r2SCAN+D4 gives LuOI (space group C2/m) a mass density of 7.07 g cm⁻³.

a calculation of effective masses (r2SCAN on HSE06+D3's structure, without spin-orbit coupling) gives YI3 (space group R-3) (remark: or more) a largest principal value of the conduction-band effective mass tensor of 50 m_0.

r2SCAN+rVV10 predicts that orthorhombic ordered AlSb0.2As0.8 (space group Imm2) has an atomic volume of 23.9 Å3/atom.

r2SCAN+rVV10 predicts that tetragonal Ca1 S2 Sn1 (space group P4/mmm) has a net magnetization of 0.00 μB per atom.

HSE predicts that pyrochlore Lu2Ti2O7 (space group Fd-3m) has a calculated band-gap energy of 4.32 eV.

r²SCAN gives LiCa2NF2 (space group Immm) a zero-field quadrupolar resonance frequency ν_NQR for Li-7 of 0.336 MHz and a C_Q(⁷Li) of 0.671 MHz.

linear response in r2SCAN predicts that orthorhombic La3 Pt4 Zn4 (space group Immm) has an EPC constant λ of 0.47.

r2SCAN+rVV10 with independent particles and HSE06's gap, at 589 nm predicts that monoclinic Ga2O3 has a birefringence Δn at 589 nm for a photon energy below the direct gap of 0.021 and a real part of the refractive index at 589 nm (provided the direct gap exceeds the photon energy) of 1.89.

r2SCAN+D4 gives orthorhombic Cu1 Li1 Se4 W1 (space group I222) a net magnetization of 0.00 μB per atom.

r²SCAN predicts that trigonal Pd1 Te5 (space group P-3m1) has an atomic volume of 28.7 Å3/atom.

r²SCAN gives tetragonal H1 Ir1 Mg1 (space group P4/mmm) a mass density of 10.98 g cm⁻³, an atomisation energy per atom of 4.05 eV per atom and a total density of states (TDOS) at E_F of 0.28 per eV per atom.

optB86b-vdW gives tetragonal BiOCl (space group P4/nmm) a formation energy of -1.46 eV per atom. Experiment gives BiOCl (P4/nmm) a formation enthalpy of -87.7 kcal/mol (298 K).

a learned potential, Reuss's bound at 300 K, on a structure that the potential relaxed and DFT didn't predicts that tetragonal As2 Ni2 Pr1 (space group I4/mmm) has a Reuss bulk modulus at 300 K from a machine-learning interatomic potential of 114.4 GPa.

Boltzmann equation in PET-MAD, on a structure that the potential relaxed and DFT didn't gives hexagonal Br1 Hg2 Na1 O2 (space group P6222) (temperature: 300) a wave-like tunneling fraction of κ_L at 300 K from the Boltzmann transport equation with a machine learning potential of 28 %, a 4ph share of the total scattering rate of heat-carrying phonons at 300 K (phonon BTE with an ML potential) of 25 % and a mean free path above which phonons carry half of the heat at 300 K (Boltzmann transport, machine-learned potential) of 5.1 nm.

GGA-PBEsol gives V2S5 (space group C2/m) an atomic volume of 17.6 Å3/atom.

PBEsol, for the best-conducting or the mean polarisation predicts that BaCaPt (space group Pnma) (wavelength: 633, thickness: 10) has a first plasmon energy E_p (best-conducting or mean polarisation) of 2.48 eV.

r²SCAN predicts that trigonal Cs1 O4 Rb1 Se1 (space group P3m1) has a net magnetization of 0.00 μB per atom.

r2SCAN+rVV10, averaged at 300 K predicts that Mn3GeTe4 (space group R-3m) has a direction-averaged hole mass of 0.40 m_0.

r2SCAN+rVV10 with independent particles and HSE06's gap, at 589 nm predicts that orthorhombic K2 S3 (space group Cmc21) has a birefringence Δn at 589 nm for a photon energy below the direct gap of 0.490 and a real part of the refractive index at 589 nm (provided the direct gap exceeds the photon energy) of 2.12.

HSE predicts that tetragonal Au2 O4 Sr1 (space group I41/a) has a calculated smallest valence-to-conduction band separation at the same k-point of 3.27 eV.

r2SCAN+rVV10 predicts that hexagonal In1 S2 Ta1 (space group P63/mmc) has a mass density of 7.44 g cm⁻³, an E_hull (compound itself excluded from the hull) of 41 meV per atom, an atomisation energy per atom of 5.27 eV per atom and a total density of states (TDOS) at E_F of 0.36 per eV per atom.

PBEsol, at 300 K with vibrations predicts that tetragonal Ni2 P2 Tb1 (space group I4/mmm) has an atomic volume at 300 K with phonon contributions (PBEsol) of 13.85 Å3/atom. As measured, Ni2 P2 Tb1 (I4/mmm) has a volume of 14.01 Å³/atom (diffraction).

r2SCAN+rVV10 predicts that monoclinic Al1 F4 Li1 (space group P21/c) has a min. optical phonon freq. of 88 1/cm, a highest optical phonon frequency for q → 0 including the nonanalytic term of 824 1/cm and a summed width of the hyperbolic frequency windows of 461 1/cm.

GGA-PBEsol predicts that hexagonal H9 La1 Re1 (space group P-6m2) has a mass density of 6.37 g cm⁻³ and a total density of states (TDOS) at E_F of 0.35 per eV per atom.